DFT results

Formula, Symmetry, System, Functional, Remark, Highest optical phonon frequency at Γ [cm-1], expt.
ZrNb5CN5, "P3m1, no. 156", -, PET-OMat-S (machine-learned potential), without LO-TO splitting, 689, -
PbCdSeTe, "R3m, no. 160", -0.8% uniaxial strain along [0001], r2SCAN meta-GGA, without LO-TO splitting, 134, -
tetragonal BaC2, -, -, DFT (PBEsol), without LO-TO splitting, 1852, highest zone-centre phonon = 1832 cm⁻¹ (powder)
diamond (C), -, -, vdW-DF-cx, without LO-TO splitting, 1309, "highest zone-centre phonon = 1332 cm⁻¹ (diamond, single crystal, T2g, Raman)"
tetragonal BiOBr, -, -0.75% uniaxial strain along [100], rev-vdW-DF2, without LO-TO splitting, 452, -
1T-SnSe2, P-3m1, "+2.4% biaxial strain in the (0001) plane, other dimensions held", PBE+D3(BJ), without LO-TO splitting, 230, -
zinc-blende InAs, -, +1% biaxial strain in the (001) plane, PBE+D3, without LO-TO splitting, 204, "unstrained InAs (F-43m): highest zone-centre phonon = 217 cm⁻¹ (at room temperature, by Raman scattering)"
Ge3Si3N8, "P-6, no. 174", -1% uniaxial strain along [0001], DFT (PBEsol), without LO-TO splitting, 984, -
InScO3, R3c, -, MACE-MPA-0 (machine-learned potential), without LO-TO splitting, 606, -
In2PAs, "P3m1, no. 156", -1.5% uniaxial strain along [0001], DFT (PBEsol), without LO-TO splitting, 306, -
K2CuAs, Cmcm, at 1.5 GPa, DFT (PBE), without LO-TO splitting, 277, -
Li2Pb, "Fd-3m, no. 227", -, DFT (PBE), without LO-TO splitting, 448, -